Q: What does r²SCAN give for tetragonal lanthanum ruthenium tin boride LaRu2Sn2B (P4/mmm)?
A: The formation energy per atom is -0.48 eV/atom.

Q: What does r²SCAN give for Zr3PtAl3Si2 (P-62m)?
A: The cell volume per atom is 17.1 Å3/atom.

Q: What does r2SCAN+rVV10 give for Ba2ThI8 (C2/m)?
A: The energy above the convex hull is 72 meV per atom, the energy of cohesion is 3.75 eV/atom, the theoretical density is 4.84 g/cm^3 and the DFT+SOC formation energy is -1.692 eV/atom.

Task: estimate the r2SCAN+SOC result for C9H10 (P21/c).
Answer: VB spin splitting 0.00 meV, spin-splitting coefficient αVB 0.00 eV Å, CB spin splitting 0.00 meV and spin-splitting parameter α of the conduction band 0.00 eV Å

Task: estimate the r2SCAN+U+rVV10 result for monoclinic gadolinium chromium chloride GdCrCl6 (C2).
Answer: average Bader volume of Gd 16.2 Å^3, average Bader volume of Cr 9.1 Å^3 and average Bader volume of Cl 30.5 Å^3

Q: What does r²SCAN give for orthorhombic Sr-Pd-Ag compound Sr3PdAg2 (Pnma)?
A: The density of states at the Fermi level is 0.48 per eV per atom.

Task: estimate the r2SCAN+SOC result for monoclinic CsAlBP2O8(OH) (P21/c).
Answer: VB spin splitting 0.00 meV, spin-splitting coefficient αVB 0.00 eV Å, CB spin splitting 0.00 meV and spin-splitting parameter α of the conduction band 0.00 eV Å

Task: estimate the r2SCAN+rVV10 result for rhombohedral potassium lead plutonium selenide K3PbPu3Se8 (R-3m).
Answer: abs(m_spin) on Pu (SOC) 4.21 Bohr magnetons and total spin magnetic moment with spin-orbit coupling 12.58 μB per formula unit

Q: What does r2SCAN+rVV10 give for monoclinic rubidium lead mercury telluride Rb2PbHg2Te4 (C2/m)?
A: The principal EFG component Vzz at the Rb site is -0.47 ×10²¹ V/m², the η of the EFG at Rb is 0.22, the magnitude of CQ(Rb) is 1.52 MHz, the highest-frequency Rb NQR line is 0.765 MHz, the principal EFG component Vzz at the Pb site is 22.7 ×10²¹ V/m² and the η of the EFG at Pb is 0.02.

Task: estimate the HSE06 result for rhombohedral K2HfTe3O12 (R-3m).
Answer: theoretical energy gap 3.47 eV

Q: What does r2SCAN+rVV10 give for tetragonal C16H24AgKN4O12 (I4/m)?
A: The K/G is 2.99, the vl is 3.91 km/s, the shear-wave speed cs is 1.88 km/s, the average sound velocity is 2.11 km/s, the TD is 302 K and the glass limit of κ_lat is 0.98 W/(m K).

Q: What does r2SCAN+rVV10 give for C10H6Cl6N2Zn (P-4b2)?
A: The minimum carbon–hydrogen bond distance d_min is 1.08 Å, the minimum carbon–nitrogen bond distance d_min is 1.34 Å, the dNN(C–C) is 1.39 Å, the minimum carbon–chlorine bond distance d_min is 1.73 Å, the minimum zinc–nitrogen bond distance d_min is 2.17 Å and the minimum zinc–chlorine bond distance d_min is 2.47 Å.

Q: What does r2SCAN+rVV10 shifted to the HSE06 gap give for monoclinic C6H2Cl3I (P21/c)?
A: The optical absorption edge at 1 μm⁻¹ (direct transitions only) is 4.30 eV, the theoretical absorption threshold measured from the band-gap energy is 0.03 eV, the optical absorption edge at 10 μm⁻¹ (direct transitions only) is 4.39 eV, the α at 589 nm (direct transitions only) is 0.00 per μm and the ideal PCE at 0.5 μm absorber thickness (direct transitions only) is 0.0 %.

Task: estimate the r²SCAN result for hexagonal strontium zinc germanide Sr2ZnGe3 (P63/mmc).
Answer: density of states at the Fermi level 0.093 per eV per atom

Task: estimate the r²SCAN result for hexagonal Sc-Fe-Ru compound Sc2Fe3Ru (P63/mmc).
Answer: imaginary dielectric function ε2 (interband only) at 3 eV 18 and imaginary dielectric function ε2 (interband only) at 5 eV 8.8

Task: estimate the r²SCAN result for orthorhombic V-Rh-Pt compound VRhPt4 (Cmc21).
Answer: average Bader volume of V 9.0 Å^3, average Bader volume of Rh 14.1 Å^3 and average Bader volume of Pt 16.1 Å^3

Task: estimate the r2SCAN+rVV10 result for SnBi2Sb (R-3m).
Answer: shear modulus of elasticity 24.0 GPa, Young's modulus 62.9 GPa, Poisson's ratio (μ) 0.31, theoretical density 8.76 g/cm^3, incompressibility K 56.2 GPa and universal anisotropy factor AU 4.4

Task: estimate the r2SCAN+U result for orthorhombic rubidium barium plutonium oxide Rb2BaPuO5 (Immm).
Answer: cell volume per atom 19.2 Å3/atom

Q: What does r²SCAN give for tetragonal Ca-Sc-Ru compound CaSc2Ru (P4/mmm)?
A: The Drude plasma frequency is 3.28 eV, the Fermi-surface rms average of vF is 4.43 ×10⁵ m/s, the ρ0 × λ is 21.5 ×10⁻¹⁶ Ω m², the lowest plasma frequency ωp is 2.79 eV, the Drude plasma energy (maximum over directions) is 4.08 eV and the resistivity–mean free path product along the best axis is 15.1 ×10⁻¹⁶ Ω m².

Q: What does r²SCAN give for cubic Mn-Ni-Pd-Al compound MnNiPdAl (F-43m)?
A: The density of states at the Fermi level is 0.54 per eV per atom.

Task: estimate the r2SCAN+rVV10 result for InTe5 (Cm).
Answer: absorption cross section per particle volume (C_abs/V) for a small sphere immersed in water, 400 to 700 nm 9.9 μm²/μm³ and absorption cross section per particle volume (C_abs/V) for a small sphere immersed in water, 700 to 1350 nm 2.4 μm²/μm³

Task: estimate the r²SCAN result for rhombohedral Fe-Pd compound FePd3 (R-3m).
Answer: second-order elastic constant C11 267 GPa, second-order elastic constant C12 128 GPa, second-order elastic constant C13 127 GPa, second-order elastic constant C33 314 GPa, second-order elastic constant C44 54.9 GPa and second-order elastic constant C14 25.3 GPa

Q: What does r2SCAN+rVV10 give for monoclinic rubidium uranium tin selenide Rb2USnSe4 (P2/m)?
A: The net spin moment is 0.00 μB/atom.

Task: estimate the r²SCAN result for orthorhombic Ni-Pt compound NiPt (Pmmm).
Answer: net spin moment 0.00 μB/atom
Measurements on Ni0.5Pt0.5 (alloy, Fm-3m) find a saturation moment per atom of 0.22 μB (average moment per atom).

Task: estimate the r²SCAN result for orthorhombic Rh-Au-Ga compound RhAuGa4 (Imma).
Answer: density of states at the Fermi level 0.35 per eV per atom

Task: estimate the r²SCAN result for tetragonal Mg-Zr-Pt compound Mg3ZrPt4 (P4/mmm).
Answer: formation energy per atom -0.94 eV/atom

Q: What does r2SCAN+rVV10 give for orthorhombic Cs3Sn2I4Br3 (Imm2)?
A: The iodine 5p band centre (filled states only, valence band top at zero) is -2.77 eV, the 4p orbital population per Br atom (occupied states) is 5.5 and the bromine 4p band centre (filled states only, valence band top at zero) is -3.38 eV.

Q: What does r²SCAN give for CrAsS (P213)?
A: The average Bader volume of Cr is 10.9 Å^3, the average Bader volume of As is 21.2 Å^3 and the average Bader volume of S is 20.7 Å^3.

Task: estimate the r²SCAN result for hexagonal Ca-Rh-Au compound Ca6RhAu2 (P-62m).
Answer: (ρλ)_max (worst transport axis) 41.7 ×10⁻¹⁶ Ω m²

Task: estimate the r²SCAN result for monoclinic Sc-Pt-In-Al compound Sc2Pt2InAl3 (Cm).
Answer: cell volume per atom 18.1 Å3/atom

Task: estimate the r2SCAN+rVV10 result for rhombohedral magnesium mercury bromide MgHg3Br8 (R-3m).
Answer: 5d orbital population per Hg atom (occupied states) 10, mercury 5d band centre (filled states only, valence band top at zero) -5.60 eV, 4p orbital population per Br atom (occupied states) 5.6 and bromine 4p band centre (filled states only, valence band top at zero) -1.71 eV

Q: What does r2SCAN+rVV10 give for monoclinic C6H6MnN4S2 (P21/c)?
A: The hole effective mass along [010] is 19 mₑ.